HfTeS2 (space group P2_1/m), 2D slab, 1 layer by optB88-vdW (remark: doubtful: it includes the strain energy of another functional's geometry) → formation energy -1.2 eV per atom
MgHg2SeTe2 (space group I-4m2), (100) slab, 9.2 Å film by PBEsol+D3(BJ) → E_vac − E_VBM 5.4 eV
rock-salt PbTe (space group Fm-3m), (001) surface, 12.9 Å film by rev-vdW-DF2 → EA 3.7 eV [experimental value: PbTe (Fm-3m): electron affinity = 4.6 eV (photoemission)]
GaS (gallium sulfide) (space group P-6m2), 2D slab, 3 layers by HSE06@PBE → computed Eg (direct) 2.753 eV [experimental value: bulk GaS (P63/mmc): smallest direct gap = 2.83 eV (single crystal, 298 K, E0 reflection peak at zone centre, possibly excitonic, same for both polarizations)]
WMoO6 (space group Amm2) by rev-vdW-DF2 → length of lattice vector a 3.764 Å, lattice constant b 3.778 Å, c 14.32 Å, density 6.128 g/cm^3, avg. NN distance rNN 1.812 Å, mean spacing of neighbouring layers 7.162 Å
Al3GaP2As2 (space group Pm), Si incorporated on the As sublattice (next to 4 Al), 25% Si by r²SCAN+D3(BJ) → computed max. energy gap near EF 1.026 eV, computed HOMO-LUMO gap 0.000 eV
SnGeSb4Se8 (space group Cm), 2D slab, 1 layer by PBE+D3(BJ) (remark: doubtful: the gap is so narrow that the bands may be crossed or inverted) → computed band-gap energy 0.1 eV
Ti2Mo5 (space group C2/m) by MACE-MPA-0 (machine-learned potential) → volume per atom 16 A^3/atom
C7Si (space group P3m1), (11-20) slab, 5.3 Å film by PBE → workfunction 4.5 eV
LiFeAs (lithium iron arsenide), slab cut parallel to the (100) plane, about 8 Å thick, with Ag for the outermost Li by PBE → workfunction 4.7 eV
NaMnFeAs2 (sodium manganese iron arsenide) (space group Cmme) by PBE (remark: doubtful: it includes the strain energy of another functional's geometry) → formation energy -0.2 eV per atom
Co-Fe compound CoFe (space group P2/c), (001) slab, 8.0 Å film by PBE → total magnetic moment per atom 2.2 μB per atom
MgZn3O4 (space group P3m1), (11-20) surface, 6.6 Å film by HSE06@PBE → E_vac − E_VBM 7.4 eV
chalcopyrite AgGaSe2 (space group I-42d), Sb substituting for Se, 6.25% Sb by PBEsol → length of lattice vector a 5.939 Å, c 11.23 Å, average distance from the impurity site to the 4 nearest atoms 2.635 Å, change in average atomic volume 1.143 %
Hf4CN3 (space group Pm-3m), neutral N on the C site, 32-atom cell by r2SCAN → density of states N(E) averaged over approximately EF ± 0.4 eV 0.272 states/eV per atom
SnGe (tin germanide) (space group R-3m) by PW91 (remark: doubtful: it includes the strain energy of another functional's geometry) → formation energy 0.0 eV per atom
BaNCSCl (space group P2_1/m), (010) slab, 6.9 Å film by PBEsol → EA 1.6 eV
spinel SnZn2O4, neutral O vacancy, 28-atom cell, from the pure elements by MACE-MPA-0 (machine-learned potential) → E_form 2.8 eV
Rh-Co compound RhCo (space group P-6m2), (11-20) slab, 5.2 Å film by PBEsol → surface energy per unit area 2.8 J/m2
CrWS2Se2 (space group P3m1), neutral Cr on the W site, 24-atom cell by PBE+D3(BJ) → average outward relaxation of the first-neighbor shell around the defect -0.077 Å, max. displacement of host atoms 0.086 Å
HgCd7Se6Te2 (space group Amm2), Cl incorporated on the Se sublattice (site 4 of 4), 1 in 12 by PET-MAD-S 1.6 (machine-learned potential) → energy of substitution -0.2 eV
InGaPSb (space group R3m), neutral Ga-on-In antisite, under -0.75% of biaxial strain in the (0001) plane (on the ordered crystal's own axes), 28-atom cell by B3LYP → computed max. energy gap near EF 0.892 eV, computed HOMO-LUMO gap 0.892 eV
GaAlIn4P3As3 (space group Cm) by RPBE → computed band-gap energy 0.2 eV
InC (indium carbide) (space group P6_3/mmc), (0001) slab, 12.5 Å film by r2SCAN (remark: doubtful: it includes the strain energy of another functional's geometry) → surface energy per unit area 0.5 J/m2